DFT results

crystal	experiment	method	result
C15 HfZn<sub>2</sub>	-	DFT-r2SCAN	isotropic shear modulus μ (Hill approximation) 68.21 GPa; Young's modulus (Voigt–Reuss–Hill average) 172.4 GPa; C<sub>11</sub> 209.8 GPa; C<sub>12</sub> 77.31 GPa; C<sub>44</sub> 69.55 GPa; Poisson's ratio (Hill) 0.264
3R-NbS<sub>2</sub>	bulk modulus = 57 GPa (3-layer polytype, powder X-ray diffraction in a diamond anvil cell to 14 GPa)	DFT (LDA)	bulk modulus B 62 GPa